rock salt rubidium chloride (space group Fm-3m) by PBEsol -> shear modulus (VRH average) 8.41 GPa, modulus of elasticity (Hill average) 21.60 GPa, elastic stiffness constant C11 39.32 GPa, elastic stiffness constant C12 5.39 GPa, elastic stiffness constant C44 5.04 GPa, Voigt-Reuss-Hill Poisson ratio ν_VRH 0.284 [measured: shear modulus 7.8 GPa, Young's modulus 19.73 GPa (NaCl structure, polycrystal, 298 K, Voigt-Reuss-Hill average of single-crystal constants, from single-crystal elastic constants), C11 36.4 GPa (rocksalt), C12 5.94 GPa (single crystal, 222 K), C44 4.68 GPa (cubic, single crystal, 300 K), Poisson's ratio 0.3 (polycrystal, 298 K)]
yttrium platinum antimonide (YPtSb) (space group F-43m) by PBEsol -> shear modulus (VRH average) 53.30 GPa, modulus of elasticity (Hill average) 137.8 GPa, elastic stiffness constant C11 180.3 GPa, elastic stiffness constant C12 75.98 GPa, elastic stiffness constant C44 54.06 GPa, Voigt-Reuss-Hill Poisson ratio ν_VRH 0.293
platinum (Pt) by PET-OMAD-S (machine-learned potential) -> shear modulus (VRH average) 39.66 GPa, modulus of elasticity (Hill average) 113.3 GPa, elastic stiffness constant C11 296.9 GPa, elastic stiffness constant C12 246.9 GPa, elastic stiffness constant C44 54.09 GPa, Voigt-Reuss-Hill Poisson ratio ν_VRH 0.428 [measured: shear modulus 60.9 GPa (fcc, 298 K, annealed), Young's modulus 172 GPa (fcc), C11 347 GPa (fcc), C12 250.7 GPa (fcc, 298 K), C44 76.5 GPa (single crystal, 300 K), Poisson's ratio 0.38 (fcc)]
B2 HfRu (space group Pm-3m) by SevenNet-0 (machine-learned potential) -> shear modulus (VRH average) 27.28 GPa, modulus of elasticity (Hill average) 78.30 GPa, elastic stiffness constant C11 232.1 GPa, elastic stiffness constant C12 186.2 GPa, elastic stiffness constant C44 30.63 GPa, Voigt-Reuss-Hill Poisson ratio ν_VRH 0.435
antifluorite Na2Se (space group Fm-3m) by LDA -> shear modulus (VRH average) 16.65 GPa, modulus of elasticity (Hill average) 41.88 GPa, elastic stiffness constant C11 50.67 GPa, elastic stiffness constant C12 17.90 GPa, elastic stiffness constant C44 16.83 GPa
GaAl3N4 (space group P-4m2), +1% uniaxial strain along [001] by PBEsol -> shear modulus (VRH average) 115.4 GPa, modulus of elasticity (Hill average) 289.3 GPa, elastic stiffness constant C11 392.9 GPa, elastic stiffness constant C12 42.87 GPa, elastic stiffness constant C13 150.6 GPa
rutile germanium dioxide (space group P42/mnm), -2.4% biaxial strain in the (001) plane by PBEsol -> shear modulus (VRH average) 138.8 GPa, modulus of elasticity (Hill average) 356.4 GPa, elastic stiffness constant C11 350.9 GPa, elastic stiffness constant C12 241.0 GPa, elastic stiffness constant C13 197.6 GPa [measured: unstrained GeO2 (P42/mnm): C12 188.2 GPa (single crystal, ultrasonics); unstrained GeO2 (rutile structure, P42/mnm): C11 337.2 GPa (298 K), C13 187.4 GPa (298 K); unstrained GeO2 (rutile, P42/mnm): shear modulus 150.9 GPa (293 K, Hill average of single-crystal elastic constants, ultrasonic pulse); unstrained GeO2 (tetragonal, P42/mnm): Young's modulus 378 GPa (isotropic average)]
BeZnSeTe (space group R3m), +1% uniaxial strain along [0001] by PBEsol -> shear modulus (VRH average) 34.40 GPa, modulus of elasticity (Hill average) 87.09 GPa, elastic stiffness constant C11 114.2 GPa, elastic stiffness constant C12 38.63 GPa, elastic stiffness constant C13 31.64 GPa
antifluorite Na2S (space group Fm-3m), -1.5% biaxial strain in the (110) plane by PBEsol -> shear modulus (VRH average) 18.73 GPa, modulus of elasticity (Hill average) 47.11 GPa, energy difference ΔE with respect to the unstrained lattice 2.261 meV atom⁻¹, average in-plane normal stress (+ tensile, − compressive) -0.946 GPa, Voigt-Reuss-Hill Poisson ratio ν_VRH 0.258
RuPd3 (space group Pm-3m) by PET-OMAD-S (machine-learned potential) -> shear modulus (VRH average) 99.26 GPa, modulus of elasticity (Hill average) 259.4 GPa, largest normal-mode wavenumber at the simulation cell's Brillouin-zone center 225.4 cm-1, enthalpy of mixing ΔH_mix with respect to pure Fm-3m palladium and Fm-3m ruthenium 191.8 meV atom⁻¹, Voigt-Reuss-Hill Poisson ratio ν_VRH 0.307, polycrystalline longitudinal elastic wave velocity vl 5.379 km/s
ScGaN2 (space group P3m1) by PBEsol -> shear modulus (VRH average) 58.24 GPa, modulus of elasticity (Hill average) 155.5 GPa, elastic stiffness constant C11 259.2 GPa, elastic stiffness constant C12 121.1 GPa, elastic stiffness constant C13 119.4 GPa
Hf4CN3 (space group Pm-3m) by PET-OMAD-S (machine-learned potential) -> shear modulus (VRH average) 170.1 GPa, modulus of elasticity (Hill average) 419.0 GPa, largest normal-mode wavenumber at the simulation cell's Brillouin-zone center 586.7 cm-1, enthalpy of mixing ΔH_mix from the Fm-3m end members HfC and HfN -51.66 meV atom⁻¹, Voigt-Reuss-Hill Poisson ratio ν_VRH 0.232, polycrystalline longitudinal elastic wave velocity vl 5.945 km/s
InGa2PAs2 (space group I-4m2) by PET-OMat-S (machine-learned potential) -> shear modulus (VRH average) 33.68 GPa, modulus of elasticity (Hill average) 85.02 GPa, elastic stiffness constant C11 109.9 GPa, elastic stiffness constant C12 23.34 GPa, elastic stiffness constant C13 44.52 GPa, elastic stiffness constant C33 91.64 GPa
rock salt sodium fluoride by PBE -> shear modulus (VRH average) 29.52 GPa, modulus of elasticity (Hill average) 72.70 GPa, elastic stiffness constant C11 91.64 GPa, elastic stiffness constant C12 21.89 GPa, elastic stiffness constant C44 26.40 GPa, Voigt-Reuss-Hill Poisson ratio ν_VRH 0.232 [measured: shear modulus 31.4 GPa, Young's modulus 79.01 GPa (single crystal), C11 108.5 GPa (4.2 K), C12 24.3 GPa (295 K), C44 28.1 GPa (rocksalt), Poisson's ratio 0.24]
C40 niobium disilicide by PET-OMAD-S (machine-learned potential) -> shear modulus (VRH average) 118.8 GPa, modulus of elasticity (Hill average) 286.0 GPa, elastic stiffness constant C11 308.3 GPa, elastic stiffness constant C12 58.32 GPa, elastic stiffness constant C13 90.86 GPa, elastic stiffness constant C33 361.9 GPa [measured: shear modulus 153.2 GPa (single crystal, resonant ultrasound spectroscopy), Young's modulus 362.8 GPa (single crystal, resonant ultrasound spectroscopy), C11 380.2 GPa (single crystal, resonant ultrasound spectroscopy), C12 75.9 GPa (single crystal, resonant ultrasound spectroscopy), C13 88.3 GPa (single crystal, resonant ultrasound spectroscopy), C33 468 GPa (single crystal, resonant ultrasound spectroscopy)]
Mg2Cd (space group Cmcm) by PET-OMAD-S (machine-learned potential) -> shear modulus (VRH average) 17.33 GPa, modulus of elasticity (Hill average) 45.77 GPa, largest normal-mode wavenumber at the simulation cell's Brillouin-zone center 245.9 cm-1, enthalpy of mixing ΔH_mix with respect to pure P63/mmc cadmium and P63/mmc magnesium -91.53 meV atom⁻¹, Voigt-Reuss-Hill Poisson ratio ν_VRH 0.321, polycrystalline longitudinal elastic wave velocity vl 3.923 km/s
AlBNP (space group R3m) by PBE+D3(BJ) -> shear modulus (VRH average) 120.5 GPa, modulus of elasticity (Hill average) 293.1 GPa, elastic stiffness constant C11 380.5 GPa, elastic stiffness constant C12 77.52 GPa, elastic stiffness constant C13 56.86 GPa
VTaC2 (space group P-6m2) by MACE-MPA-0 (machine-learned potential) -> shear modulus (VRH average) 60.14 GPa, modulus of elasticity (Hill average) 164.5 GPa, elastic stiffness constant C11 236.3 GPa, elastic stiffness constant C12 208.2 GPa, elastic stiffness constant C13 112.9 GPa, elastic stiffness constant C33 577.9 GPa
Sr3CaS4 (space group Pm-3m) by PET-MAD-S 1.6 (machine-learned potential) -> shear modulus (VRH average) 36.16 GPa, modulus of elasticity (Hill average) 88.87 GPa, largest normal-mode wavenumber at the simulation cell's Brillouin-zone center 230.4 cm-1, enthalpy of mixing ΔH_mix from the Fm-3m end members SrS and CaS 20.86 meV atom⁻¹, Voigt-Reuss-Hill Poisson ratio ν_VRH 0.229, polycrystalline longitudinal elastic wave velocity vl 5.530 km/s
Al3PSb2 (space group I-4m2) by PET-OMAD-S (machine-learned potential) -> shear modulus (VRH average) 31.33 GPa, modulus of elasticity (Hill average) 80.08 GPa, elastic stiffness constant C11 109.7 GPa, elastic stiffness constant C12 26.82 GPa, elastic stiffness constant C13 45.15 GPa, elastic stiffness constant C33 87.92 GPa
Al3P2As (space group P3m1) by GFN1-xTB (tight binding) -> shear modulus (VRH average) 34.53 GPa, modulus of elasticity (Hill average) 88.83 GPa, elastic stiffness constant C11 123.6 GPa, elastic stiffness constant C12 46.45 GPa, elastic stiffness constant C13 38.03 GPa, elastic stiffness constant C33 131.4 GPa
AlB3N4 (space group P-43m), +1.12% shear strain between [110] and [001] by PBEsol -> shear modulus (VRH average) 243.8 GPa, modulus of elasticity (Hill average) 581.7 GPa, energy difference ΔE with respect to the unstrained lattice 0.806 meV atom⁻¹, tangential stress 3.315 GPa, Voigt-Reuss-Hill Poisson ratio ν_VRH 0.193
NiCuAl (space group P3m1) by MACE-MPA-0 (machine-learned potential) -> shear modulus (VRH average) 48.40 GPa, modulus of elasticity (Hill average) 129.3 GPa, elastic stiffness constant C11 197.9 GPa, elastic stiffness constant C12 89.94 GPa, elastic stiffness constant C13 86.65 GPa, elastic stiffness constant C33 264.6 GPa
rock salt strontium oxide by PBE -> shear modulus (VRH average) 55.41 GPa, modulus of elasticity (Hill average) 136.5 GPa, elastic stiffness constant C11 160.9 GPa, elastic stiffness constant C12 46.97 GPa, elastic stiffness constant C44 54.40 GPa, Voigt-Reuss-Hill Poisson ratio ν_VRH 0.232 [measured: shear modulus 58.69 GPa (rock salt, single crystal, 298 K, Hill average from single-crystal constants, ultrasonic pulse), Young's modulus 143 GPa (cubic, 293 K, polycrystal average from single-crystal data), C11 170 GPa (rocksalt), C12 46 GPa (298 K), C44 56 GPa (NaCl type, single crystal, 298 K), Poisson's ratio 0.21 (cubic, polycrystal, 293 K)]